Computed values

chalcopyrite CuAlSe2, Bi substituting for Al, 1 in 8 by DFT-HSE06 -> calculated widest band gap in the vicinity of the Fermi level 1.862 eV, calculated E$_{gap}$ (HOMO-LUMO) 1.862 eV [experiment: undoped CuAlSe2 (chalcopyrite, I-42d): band gap 2.7 eV (direct)]
KTaO3 (space group Pm-3m), Cs substituting for K, 25% Cs by DFT (LDA) -> calculated widest band gap in the vicinity of the Fermi level 2.296 eV, calculated E$_{gap}$ (HOMO-LUMO) 2.296 eV [experiment: undoped KTaO3 (perovskite, cubic, Pm-3m): band gap 3.62 eV (286 K, second of two analyses, Faraday effect)]
CdS (space group Pmmn) by DFT-r2SCAN -> calculated widest band gap in the vicinity of the Fermi level 1.616 eV, calculated E$_{gap}$ (HOMO-LUMO) 1.616 eV [experiment: CdS (hexagonal, P63mc): band gap 2.42 eV]
Rb2MgCl2Br2 (space group I4/mmm), neutral Mg vacancy, 35-atom cell by B3PW91 -> calculated widest band gap in the vicinity of the Fermi level 5.342 eV, total magnetic moment per cell 2 μ_B, maximum local spin moment 0.435 μ_B
ScAgSe$_2$ (space group P-3m1, #164) by PBE0 -> calculated widest band gap in the vicinity of the Fermi level 2.177 eV, calculated E$_{gap}$ (HOMO-LUMO) 2.177 eV
HP-clinoenstatite magnesium metasilicate, Sb$_{\mathrm{Si}}$, 12.5% Sb by DFT-r2SCAN -> calculated widest band gap in the vicinity of the Fermi level 2.630 eV, calculated E$_{gap}$ (HOMO-LUMO) 0.917 eV [experiment: undoped MgSiO3 (enstatite, Pbca): band gap 8.8 eV (300 K, normal-incidence specular reflectance)]
MnPt$_3$O$_8$, neutral V$_{\mathrm{O}}$ (next to 1 Mn and 2 Pt) in a sheet, 36-atom cell by DFT-HSE06 (remark: not the ground state) -> calculated widest band gap in the vicinity of the Fermi level 1.604 eV, calculated E$_{gap}$ (HOMO-LUMO) 1.604 eV, total magnetic moment per cell 9 μ_B, maximum local spin moment 3.072 μ_B
MgBe2Zn2S5 (space group R3m) by DFT-PBEsol -> calculated widest band gap in the vicinity of the Fermi level 2.729 eV, calculated E$_{gap}$ (HOMO-LUMO) 2.729 eV
BaPd$_2$S$_4$ (space group P2$_1$/m, #11), Bi$_{\mathrm{S}}$ (next to 1 S), 1 in 16 by DD-RSH-CAM (remark: doubtful: the run may have ended in a false, metastable or unconverged electronic or spin state) -> calculated widest band gap in the vicinity of the Fermi level 0.482 eV, calculated E$_{gap}$ (HOMO-LUMO) 0.000 eV, maximum local spin moment 0.294 μ_B
Ba2AuO2Br (space group R-3m), S substituting for Br, 1 in 4 by DD-RSH-CAM (remark: doubtful: the run may have ended in a false, metastable or unconverged electronic or spin state) -> calculated widest band gap in the vicinity of the Fermi level 3.866 eV, calculated E$_{gap}$ (HOMO-LUMO) 0.000 eV
Zn$_7$S$_4$Se$_3$ (space group R3m, #160), Te$_{\mathrm{Se}}$ (site 1 of 3), 1 in 9 by DFT-r2SCAN -> calculated widest band gap in the vicinity of the Fermi level 1.710 eV, calculated E$_{gap}$ (HOMO-LUMO) 1.710 eV
AcZn$_2$PN$_4$ (space group I-42m, #121) by HISS -> calculated widest band gap in the vicinity of the Fermi level 3.538 eV, calculated E$_{gap}$ (HOMO-LUMO) 3.538 eV
Ga6PAs3Sb2 (space group C222), neutral Sb vacancy, 24-atom cell by PBE0-1/3 -> calculated widest band gap in the vicinity of the Fermi level 0.449 eV, calculated E$_{gap}$ (HOMO-LUMO) 0.000 eV
ordered Cd$_{0.625}$Zn$_{0.375}$Se (space group Cm, #8), neutral Zn$_{\mathrm{i}}$, 32-atom cell by SCAN+rVV10 -> calculated widest band gap in the vicinity of the Fermi level 0.291 eV, calculated E$_{gap}$ (HOMO-LUMO) 0.291 eV
Zr$_3$S$_4$Se$_2$ (space group P-3m1, #164) by DD-r2SCANH -> calculated widest band gap in the vicinity of the Fermi level 1.432 eV, calculated E$_{gap}$ (HOMO-LUMO) 1.432 eV
ordered Mg$_{0.75}$Cd$_{0.125}$Zn$_{0.125}$S (space group P4/mmm, #123), As$_{\mathrm{S}}$ (next to 6 Mg), 1 in 16 by DD-PBE0 (remark: doubtful) -> calculated widest band gap in the vicinity of the Fermi level 0.308 eV, total magnetic moment per cell 1 μ_B, maximum local spin moment 0.432 μ_B
AgAlSe2O8 (space group C2/m), Zn substituting for Al, 1 in 4 by DD-RSH-CAM (remark: doubtful: the run may have ended in a false, metastable or unconverged electronic or spin state) -> calculated widest band gap in the vicinity of the Fermi level 4.004 eV, calculated E$_{gap}$ (HOMO-LUMO) 0.000 eV, maximum local spin moment 0.342 μ_B
Cd$_6$Se$_5$Te (space group Pmm2, #25) by optB86b-vdW -> calculated widest band gap in the vicinity of the Fermi level 0.217 eV, calculated E$_{gap}$ (HOMO-LUMO) 0.217 eV
ordered GaAs$_{0.875}$Sb$_{0.125}$ (space group Pm, #6), neutral As$_{\mathrm{Ga}}$ (site 4 of 8), 32-atom cell by GW (G0W0 from HSE06) (remark: doubtful: the step to a band edge, which was taken from another method's bands, may not hold here) -> calculated widest band gap in the vicinity of the Fermi level 0.859 eV, calculated E$_{gap}$ (HOMO-LUMO) 0.859 eV
RbKHgTe (space group F-43m), Na substituting for K, 1 in 8 by DFT-HSE06 -> calculated widest band gap in the vicinity of the Fermi level 2.234 eV, calculated E$_{gap}$ (HOMO-LUMO) 2.234 eV
ordered Mg$_{0.25}$Cd$_{0.5}$Hg$_{0.25}$Se (space group I-42m, #121), Ag$_{\mathrm{Mg}}$, 1 in 4 by r2SCAN+D4 -> calculated widest band gap in the vicinity of the Fermi level 0.826 eV, calculated E$_{gap}$ (HOMO-LUMO) 0.000 eV
CaCl2-type platinum dioxide by evGW0@r2SCAN (remark: doubtful: the step to a band edge, which was taken from another method's bands, may not hold here) -> calculated widest band gap in the vicinity of the Fermi level 1.521 eV, calculated E$_{gap}$ (HOMO-LUMO) 1.521 eV [experiment: PtO2 (P-3m1): band gap 1.3 eV (film, optical)]
trirutile MgBi$_2$O$_6$ by CAM-B3LYP -> calculated widest band gap in the vicinity of the Fermi level 3.850 eV, calculated E$_{gap}$ (HOMO-LUMO) 3.850 eV [experiment: optical gap 1.8 eV (diffuse reflectance)]
Sn$_3$Br$_2$I$_4$ (space group P-3m1, #164), Se$_{\mathrm{Br}}$, 12.5% Se by DFT-HSE06 -> calculated widest band gap in the vicinity of the Fermi level 1.921 eV, calculated E$_{gap}$ (HOMO-LUMO) 0.000 eV, maximum local spin moment 0.202 μ_B